Calculated properties

LDA run on Ca3Al2O6 (C3A) (I4/mmm, no. 139) (remark: doubtful: it includes the strain energy of another functional's geometry) finished: ΔEf = -3.42 eV atom⁻¹ [measured: Ca3Al2O6 (Pa-3): formation enthalpy = -3590 kJ/mol (298 K, thermochemical tables)]